Calculated properties

formula; symmetry; system; theory; result; experiment
layered LiVO₂; R3̄m; -; r2SCAN+U; "rigidity modulus 82 GPa; Young's modulus of elasticity 203 GPa"; -
MgPtGa2; Cmcm; -; r2SCAN; volume per atom 17.0 Å3/atom; -
Au₂BeGa₂; P3̄m1; -; r2SCAN; E_form -0.06 eV per atom; -
SrTa₂O₆; Aea2; -; PBE; E_form -2.99 eV per atom; -
CuSn₃S₆; P3̄m1; -; r2SCAN; net spin moment 0.00 μB/atom; -
K₃Cu₃AlF₁₂; R3̄m; -; r2SCAN+rVV10; "ρ 3.86 g/cm³; energy relative to competing phases 35 meV/atom; cohesive energy of the solid 4.26 eV per atom"; -
TiTcS₂Br₂; Imm2; -; an optimally tuned hybrid (PBE-based, with a spin-orbit correction); theoretical lowest direct band gap minus fundamental band gap from the optimally tuned hybrid 0.05 eV; -
Cs₂GeF₆; Fm3̄m; -; r2SCAN+rVV10, at 300 K with vibrations; vibrationally corrected r²SCAN volume at 300 K 20.10 Å3/atom; volume = 20.18 Å³/atom (diffraction)
VPO4; I-4; -; PBE; net spin moment 0.33 μB/atom; -
Tc₃N₂; R3̄m; -; r2SCAN; net spin moment 0.00 μB/atom; -
Ba₃Lu₄O₉; C2/m; -; HSE06; volume per atom 15.9 Å3/atom; Ba3Lu4O9 (R3): volume = 16.24 Å³/atom (diffraction)
MgZnNBr; Pnma; -; r2SCAN; E_form -0.90 eV per atom; -
CsMnSbSe₄; I4̄; -; r2SCAN; "ρ 4.19 g/cm³; cohesive energy of the solid 3.09 eV per atom"; -
LuRu₂B₂; Fddd; -; r2SCAN; theoretical band gap 0.00 eV; -
m-Li₂ZrO₃; -; -; r2SCAN; E_form -2.96 eV per atom; formation enthalpy = -1762.3 kJ/mol (298 K)
Mn₃CrTe₄; P6₃/mmc; -; r2SCAN+rVV10; "ρ 6.35 g/cm³; cohesive energy of the solid 3.50 eV per atom; electronic DOS g(EF) 0.17 per eV per atom"; -
MnNiSb₂; P3̄m1; -; r2SCAN; net spin moment 0.00 μB/atom; -
KBiP₂S₆; P2₁; -; PBE; "ρ 3.19 g/cm³; energy relative to competing phases -23 meV/atom; cohesive energy of the solid 3.40 eV per atom"; -
NiP3; Im-3; -; PBE; E_form -0.34 eV per atom; formation enthalpy = -157.8 kJ/mol, or -0.4089 eV/atom (298 K, relative to white phosphorus)
Cs₂O; R3̄m; -; vdW-DF3-opt2; E_form -1.18 eV per atom; Cs2O (hexagonal, R-3m): formation enthalpy = -346 kJ/mol (298 K)
inverse trirutile Cr₂WO₆; P4₂/mnm; -; PBE; theoretical direct gap Eg^dir 0.79 eV; -
Ca₃SiN₃; R3̄; -; r2SCAN; volume per atom 15.3 Å3/atom; -
Na₃TaS₄; I4̄3m; -; r2SCAN+rVV10; volume per atom 22.3 Å3/atom; -
MnZnSn2As4; I-4; -; r2SCAN; "ρ 5.27 g/cm³; energy relative to competing phases 20 meV/atom; cohesive energy of the solid 3.08 eV per atom"; -
Pd₂CuZn; Fm3̄m; no spin; r2SCAN; bulk modulus B 170 GPa; -
Ac₂NiO₄; I4/mmm; -; r2SCAN+U; volume per atom 14.6 Å3/atom; -
Rh2Pt6B; Fm-3m; -; r2SCAN; "maximum local magnetic moment 0.72 Bohr magnetons; magnetization 0.23 T; Fermi-level spin polarization magnitude 36 %; energetic preference for ferromagnetism over the lowest-lying alternative ordering 5 meV per magnetic atom"; -
BaCrSi₂O₆; I4/mmm; -; HSE06; theoretical band gap 4.18 eV; -
GaNbO4; C2/m; -; r2SCAN; bulk modulus B 188 GPa; -
Pb₂TeCl₂; P3̄m1; -; r2SCAN+rVV10; volume per atom 30.9 Å3/atom; -
LaCmBr₆; R3; -; r2SCAN+rVV10; volume per atom 37.8 Å3/atom; -
YNb₂Ir₃; P4/mmm; -; r2SCAN; "ρ 13.78 g/cm³; energy relative to competing phases 137 meV/atom; cohesive energy of the solid 6.95 eV per atom; electronic DOS g(EF) 0.88 per eV per atom"; -